First-principles data

Formula	Symmetry	Case	Functional	Remark	Result	measured
MoAsF	R3m, rhombohedral	2D form, 1-layer-thick film	r2SCAN meta-GGA	doubtful	ionization potential (IP) 5.97 eV	-
Au5CuSn6	R-3, rhombohedral	Zn atom occupying an Au lattice site (site 2 of 3), 10% Zn doping	GGA-PBE	-	a 7.631 Å; c 16.44 Å; avg. dopant–NN distance (8 neighbors) 2.841 Å; volumetric strain based on volume per atom -0.426 %	-
hcp Ag	P63/mmc	(0001) surface, 9.6 Å film	GGA-PBE	-	E_vac − EF 4.51 eV	Ag (fcc, Fm-3m): work function 4.403 eV (UPS low-energy cutoff)
orthorhombic LaCrO3	-	N atom occupying an O lattice site (site 2 of 2), 8.33% N doping	DFT-LDA	not the ground state; doubtful: the moment doesn't fit the electron count, so bands are partly filled on this k-mesh	computed gap between the highest occupied and lowest unoccupied levels 0.000 eV	-
Fe2Co3Ni3	Pmmm, orthorhombic	-	r2SCAN+rVV10	-	electronic density of states near the Fermi level (within about 0.4 eV) 0.698 states/eV per atom; spin polarization around the Fermi energy -62.34 %; maximum atom-resolved spin moment 3.037 μ_B	-
BaSi6N8	Imm2	C substituting for N (site 1 of 3), 6.25% C	r2SCAN+D4	-	total spin magnetic moment of the cell 1 μ_B; maximum atom-resolved spin moment 0.334 μ_B	-
wurtzite InP	P63mc, hexagonal	-	GGA-PBE	-	a 4.207 Å; c 6.901 Å; mass density 4.578 g/cm³; average nearest-neighbor distance ⟨dNN⟩ 2.578 Å; minimum distance between any two atoms 2.578 Å	InP (P63mc): a = 4.142, c = 6.801 Å (nanostructure, X-ray diffraction); InP (cubic, F-43m): density 4.79 g/cm³
hexagonal close-packed Pb	-	(0001) slab, 11.7 Å slab	GGA-PBE	-	electronic density of states near the Fermi level (within about 0.2 eV) 0.548 states/eV per atom	-
Ba3Al2Si2	Immm, orthorhombic	(100) slab, 8.5 Å slab	MACE-MPA-0 (machine-learned potential)	-	specific surface energy 0.62 J/m²	-
Ge3Sn2SiN8	R-3m, rhombohedral	neutral missing N atom (next to 2 Ge, 1 Si and 1 Sn), simulation box of 28 atoms	GGA-PBE	-	computed max. energy gap near EF 1.461 eV; computed gap between the highest occupied and lowest unoccupied levels 0.000 eV	-
Nb5Ge3	Fmmm, orthorhombic	neutral missing Nb atom (4-fold site), simulation box of 32 atoms	DFT-LDA	-	average outward movement of the atoms coordinating the defect site -0.219 Å; greatest distance moved by any host atom 0.220 Å	-
BiSb3Te5Se	-	2D form	HSE06@PBE	-	computed energy band gap 1.11 eV	-
CsCl-type MgY	-	-	GGA-PBE	-	mean atomic volume 27.4 Å³/atom	volume 27.65 Å³/atom (diffraction)
InBAl2SbP3	Pmm2, orthorhombic	-	DFT-LDA	doubtful: it includes the strain energy of another functional's geometry	enthalpy of mixing ΔH_mix from the Pmm2 end members InBAl2Sb4 and InBAl2P4 -10.03 meV/atom	-
In3GaTeSe3	Cm, monoclinic	-	optB88-vdW	doubtful: the gap is so narrow that the bands may be inverted	direction-averaged hole mass mh (harmonic mean) 0.102 mₑ	-
FeCoNi2	Pmm2	(110) surface, 6.1 Å film	PET-OMat-S (machine-learned potential)	-	specific surface energy 2.07 J/m²	-
Zn2SnGeO6	R3, rhombohedral	neutral Sn on the Zn site (site 2 of 2), 40-atom cell, μi = μi(pure element)	PET-OMat-S (machine-learned potential)	-	formation enthalpy 2.02 eV	-
K4ZnP2	R-3m, rhombohedral	(11-20) slab, 8.5 Å slab	GGA-PBE	-	average nearest-neighbor distance ⟨dNN⟩ 2.779 Å; slab thickness d between the centres of the outermost atoms 5.767 Å; minimum distance between any two atoms 2.220 Å	-
SnGeSi2O8	P3, trigonal	-	GGA-PBEsol	-	computed energy band gap 2.89 eV	-
GeAlAsSe	P4/mmm, tetragonal	(110) slab, 16.4 Å slab	AM05	doubtful: it includes the strain energy of another functional's geometry	specific surface energy 0.25 J/m²	-
Pt3Se4Te2	P-3m1, trigonal	neutral native Te interstitial, 36-atom cell, μi = μi(pure element)	PET-OMAD-S (machine-learned potential)	doubtful: it includes the strain energy of another functional's geometry	formation enthalpy 2.95 eV	-
ordered CaI1.5Br0.5	C2/m, monoclinic	-	r2SCAN meta-GGA	doubtful	direction-averaged hole mass mh (harmonic mean) 1.108 mₑ	-
AlCu	C2/m, monoclinic	neutral Al on the Cu site, simulation box of 36 atoms	PBE+D3(BJ)	doubtful	electronic density of states near the Fermi level (within about 0.4 eV) 0.335 states/eV per atom	-
ordered Ga0.75Al0.25P	Amm2, orthorhombic	-	GGA-PBE	-	a 3.897 Å; unit cell dimension b 7.788 Å; c 11.01 Å	-
ordered Sc0.5Al0.5N	P4/mmm, tetragonal	neutral missing Al atom, simulation box of 64 atoms	GGA-PBEsol	-	computed max. energy gap near EF 0.632 eV; computed gap between the highest occupied and lowest unoccupied levels 0.000 eV	-
Th	Fm-3m	-	r2SCAN meta-GGA	-	electronic density of states near the Fermi level (within about 0.2 eV) 1.238 states/eV per atom; mean magnitude of the group velocity on the Fermi surface 6.680 10⁵ m/s	-
CsKO	F-43m, cubic	(110) slab, 9.3 Å slab	DFT-LDA	-	average nearest-neighbor distance ⟨dNN⟩ 2.593 Å; slab thickness d between the centres of the outermost atoms 7.947 Å; minimum distance between any two atoms 2.477 Å	-
ZrSnS3Se	P3m1, trigonal	N atom occupying a Se lattice site, 1/4 substitution	PBEsol0	-	computed max. energy gap near EF 2.000 eV; computed gap between the highest occupied and lowest unoccupied levels 2.000 eV; total spin magnetic moment of the cell 1 μ_B; maximum atom-resolved spin moment 0.612 μ_B	-
HfMoN2	P-6m2, hexagonal	-	PET-OMat-S (machine-learned potential)	without LO-TO splitting	highest optical phonon frequency at Γ 597 1/cm	-
MnFeGaAs	P21, monoclinic	(001) slab, 4.7 Å slab	GGA-PBEsol	-	specific surface energy 1.22 J/m²	-
HfZrSiGeO8	I-4m2, tetragonal	-	TPSS	doubtful: it includes the strain energy of another functional's geometry	formation energy -2.90 eV per atom	-
ScCu3In2O6	C2/m, monoclinic	Cl atom occupying an O lattice site (site 1 of 2), 1/18 substitution	r2SCAN meta-GGA	doubtful: it includes the strain energy of another functional's geometry	substitutional energy 3.33 eV	-